First-principles data

SevenNet-0 (machine-learned potential) predicts that BaIrH6 (barium iridium hydride) in R-3m has a lowest optical phonon at the zone centre (negative if imaginary) of -399.3 cm⁻¹. TASK gives PbMoF6 (lead molybdenum fluoride) in R-3 a net magnetic moment of 0.25 μB/atom. DFT (r2SCAN) predicts that Co2PdSi2 (cobalt palladium silicide) in P4/mbm has a lattice constant a of 6.626 Å, a lattice constant c of 2.624 Å, a density of 8.084 g/cm³ and a mean distance to the nearest neighbour of 2.377 Å. DFT (r2SCAN) gives In4Sb3Bi in P-43m (ε_biax = +4.5% in the (001) plane, all other strains zero) (remark: without LO-TO splitting) a highest zone-center phonon frequency of 150 cm-1. DFT (LDA) predicts that NaNCO in R3m (at 5 GPa) has a mean electron effective mass of 0.62 m_e. DFT (PBEsol) predicts that GaPO2S2 in P1 (remark: without LO-TO splitting) has a highest zone-center phonon frequency of 992 cm-1. ωB97X gives ilmenite-type MgGeO3 in R-3 (-0.5% uniaxial strain along [0001]) a computed smallest direct gap of 11.18 eV. In the lab, unstrained MgGeO3 (Pbca) shows an optical gap of 5.68 eV (polycrystal, 295 K, diffuse reflectance). DFT (PBEsol) gives the Ag-Cu-Al compound Ag2CuAl in Imm2 (remark: without LO-TO splitting) a highest zone-center phonon frequency of 253 cm-1. DFT (PBEsol) gives rutile-type TaO2 a volume of 11.6 Å³/atom. Measurements on TaO2 (I41/a) find a volume of 11.31 Å³/atom (diffraction). DFT (r2SCAN) predicts that CaCdOSe in P63mc has a lowest optical phonon at the zone centre (negative if imaginary) of 45.04 cm⁻¹, a mean electronic relative permittivity of 5.091 and a long-wavelength refractive index (mean over directions) of 2.256. DFT (r2SCAN) gives Sn4S7O in P1 a volume of 27.5 Å³/atom. HSE12s predicts that Mo6N in P-31m has a density of states within about 0.2 eV of the Fermi level of 0.656 states/eV per atom. hybrid DFT (HSE06) gives K2Na2PbO4 in C2/m a lattice constant a of 12.49 Å, a lattice constant b of 3.540 Å, a lattice constant c of 8.696 Å, a density of 4.316 g/cm³, a mean distance to the nearest neighbour of 2.284 Å and a β of the conventional cell of 127.7 °. DFT (r2SCAN) predicts that YPtP (yttrium platinum phosphide) in P-6m2 has a phonon-limited resistivity at 300 K of 27.5 μΩ cm. PBEsol+SOC gives the Sr-Co-Au compound Sr4CoAu in P4/mmm a density of states within about 0.2 eV of the Fermi level of 1.283 states/eV per atom, a largest spin moment on one atom of 1.175 μB and a largest orbital moment on one atom, in size of 0.213 μB. DFT (PBEsol) predicts that the W-Au compound WAu5 in R32 has a shear modulus (Hill average) of 37.82 GPa, a Young's modulus (Hill average) of 106.8 GPa, an elastic constant C11 of 311.2 GPa, an elastic constant C12 of 178.3 GPa, an elastic constant C13 of 152.5 GPa and an elastic constant C33 of 251.7 GPa. SOGGA11 gives Ti2VC2N in C2/m (remark: doubtful: the cell and its end members may not have kept one structure) an energy of mixing from Ti3C2N and V3C2N in the Immm structure of 8.187 meV/atom. DFT (r2SCAN) predicts that FrNa2AsS4 in I-42m has a hole mass (harmonic mean over directions) of 1.427 m_e. r2SCAN+D3(BJ) gives CaMg3Se4 in Cm a volume of 27.9 Å³/atom. r2SCAN+D3(BJ) predicts that Mg2Zn3SSe4 in R3m has a hole mass (harmonic mean over directions) of 0.436 m_e. DFT (r2SCAN) predicts that YSi2 in P6/mmm has a lattice constant a of 4.073 Å, a lattice constant c of 3.994 Å, a density of 4.199 g/cm³ and a mean distance to the nearest neighbour of 2.596 Å. When YSi2 (P6/mmm) is measured, a = 3.83, c = 4.14 Å (diffraction) and the density is 4.265 g/cm³ (hexagonal, X-ray). DFT (PBEsol) gives the Ba-Mg-Au-Zn compound BaMgAu2Zn2 in P-3m1 (in the unit cell of BaMgAu2Al2) a density of states within about 0.2 eV of the Fermi level of 0.529 states/eV per atom, a Drude plasma energy (mean over directions) of 5.259 eV, a Drude plasma energy (in the basal plane) of 6.249 eV, a resistivity times mean free path, ρλ (mean over directions) of 13.63 10⁻¹⁶ Ω m² and a resistivity times mean free path, ρλ (in the basal plane) of 10.03 10⁻¹⁶ Ω m². DFT (LDA) predicts that the Mo-Rh-Cu compound MoRhCu2 in P4/mmm has a formation energy of 0.28 eV/atom. PET-MAD-S 1.6 (machine-learned potential) predicts that Sc4N3 (scandium nitride) in Pm-3m (remark: without LO-TO splitting) has a highest zone-center phonon frequency of 484 cm-1. vdW-DF3-opt2 predicts that NaGaSTe in P-3m1 has a density of states within about 0.2 eV of the Fermi level of 0.719 states/eV per atom. r2SCAN+D3(BJ) predicts that Bi4Sb2S3 in P-3m1 (ε_biax = +2.25% in the (0001) plane) has a volume of 28.9 Å³/atom. SevenNet-0+D3(BJ) (machine-learned potential) gives Ca2In4S5O3 in Cm a bulk modulus of 74 GPa. DFT (r2SCAN) predicts that ZrTi in P-3m1 (4 + 4 superlattice) has a volume of 20.4 Å³/atom. hybrid DFT (HSE06) predicts that SbInS3 in R3c has a volume of 25.5 Å³/atom. PET-MAD-S 1.6 (machine-learned potential) predicts that half-Heusler ZrRuTe has a formation energy of -0.76 eV/atom. GW (G0W0@HSE06) predicts that BaPdO3 (barium palladium oxide) in P63mc (+2.4% uniaxial deformation along [11-20], cell otherwise fixed) has a computed band gap of 3.93 eV. DFT (PBEsol) gives Ga2Al2N3As in Cmm2 a volume of 13.4 Å³/atom.